compound  space group  theory  result  experiment
Ca2Cu2ZrS5  C2/m  r2SCAN shifted to the HSE06 gap  RI (long-wavelength limit) 2.81; ε_∞ 7.89; optical constant n at 589 nm 3.00; optical birefringence (λ → ∞) 0.265; Δn(589 nm) 0.510; threshold energy for direct absorption of 1 per micrometer 1.06 eV  -
C21H16O3  P2_1  r2SCAN+rVV10 shifted to the HSE06 gap  RI (long-wavelength limit) 1.87; ε_∞ 3.48; optical constant n at 589 nm 1.94; optical birefringence (λ → ∞) 0.054; Δn(589 nm) 0.076; Abbe no. 14  -
NH4B5O6(OH)4·2H2O  Aea2  r2SCAN+rVV10 shifted to the HSE06 gap  RI (long-wavelength limit) 1.46; ε_∞ 2.15; optical constant n at 589 nm 1.47; optical birefringence (λ → ∞) 0.046; Δn(589 nm) 0.048; Abbe no. 87  refractive index 1.49 (orthorhombic, at 589 nm, greatest principal value)
Ca2AsCl  C2/c  r2SCAN+rVV10 shifted to the HSE06 gap  RI (long-wavelength limit) 2.36; ε_∞ 5.58; optical constant n at 589 nm 2.66; optical birefringence (λ → ∞) 0.064; Δn(589 nm) 0.212; threshold energy for direct absorption of 1 per micrometer 2.31 eV  -
rubidium tellurite (Rb2TeO3)  P-3  r2SCAN shifted to the HSE06 gap  RI (long-wavelength limit) 1.70; ε_∞ 2.90; optical constant n at 589 nm 1.74; optical birefringence (λ → ∞) 0.087; Δn(589 nm) 0.098; Abbe no. 30  -
K4MgU3N8  R-3m  r2SCAN shifted to the HSE06 gap  RI (long-wavelength limit) 2.41; ε_∞ 5.82; optical constant n at 589 nm 2.57; optical birefringence (λ → ∞) 0.432; Δn(589 nm) 0.540; Abbe no. 11  -
C9H10N4O2S  P-1  r2SCAN+rVV10 shifted to the HSE06 gap  RI (long-wavelength limit) 1.81; ε_∞ 3.29; optical constant n at 589 nm 1.87; optical birefringence (λ → ∞) 0.478; Δn(589 nm) 0.555; Abbe no. 19  -
olivine-type lithium zinc iodide  -  r2SCAN+rVV10 shifted to the HSE06 gap  RI (long-wavelength limit) 2.03; ε_∞ 4.12; optical constant n at 589 nm 2.09; optical birefringence (λ → ∞) 0.033; Δn(589 nm) 0.038; Abbe no. 23  -
AcPaMo2O8  I-4  r2SCAN+U shifted to the HSE06 gap  RI (long-wavelength limit) 2.43; ε_∞ 5.91; optical constant n at 589 nm 3.09; optical birefringence (λ → ∞) 0.040; Δn(589 nm) 0.319; threshold energy for direct absorption of 1 per micrometer 2.04 eV  -
ammonium tetrafluorogallate (NH4GaF4)  I4/mcm  r2SCAN+rVV10 shifted to the HSE06 gap  RI (long-wavelength limit) 1.45; ε_∞ 2.10; optical constant n at 589 nm 1.46; optical birefringence (λ → ∞) 0.001; Δn(589 nm) 0.001; Abbe no. 99  -
KNiIrF6  Imma  r2SCAN+U shifted to the HSE06 gap  RI (long-wavelength limit) 1.58; ε_∞ 2.48; optical constant n at 589 nm 1.60; optical birefringence (λ → ∞) 0.042; Δn(589 nm) 0.055; Abbe no. 40  -
Rb4LiNp3O12  Im-3m  r2SCAN shifted to the HSE06 gap  RI (long-wavelength limit) 1.98; ε_∞ 3.91; optical constant n at 589 nm 2.03; Abbe no. 24; threshold energy for direct absorption of 1 per micrometer 4.16 eV; calculated optical absorption onset relative to E_g 1.24 eV  -
cubic perovskite lead titanate  -  r2SCAN shifted to the HSE06 gap  RI (long-wavelength limit) 2.61; ε_∞ 6.81; optical constant n at 589 nm 2.75; threshold energy for direct absorption of 1 per micrometer 3.42 eV; calculated optical absorption onset relative to E_g 0.68 eV; threshold energy for direct absorption of 10 per micrometer 3.87 eV  PbTiO3 (P4mm): refractive index 2.668 (ceramic, at 633 nm, 300 K, ellipsometry), electronic permittivity 6.25
RaCeO3  Imma  r2SCAN shifted to the HSE06 gap  RI (long-wavelength limit) 2.07; ε_∞ 4.28; optical constant n at 589 nm 2.13; optical birefringence (λ → ∞) 0.015; Δn(589 nm) 0.017; Abbe no. 26  -
CsRb2CdF5  Immm  r2SCAN shifted to the HSE06 gap  RI (long-wavelength limit) 1.48; ε_∞ 2.19; optical constant n at 589 nm 1.49; optical birefringence (λ → ∞) 0.007; Δn(589 nm) 0.008; Abbe no. 80  -
BaPb4Cl10  R-3m  r2SCAN shifted to the HSE06 gap + spin-orbit coupling  RI (long-wavelength limit) 2.05; ε_∞ 4.20; optical constant n at 589 nm 2.13; optical birefringence (λ → ∞) 0.002; Δn(589 nm) 0.001; Abbe no. 19  -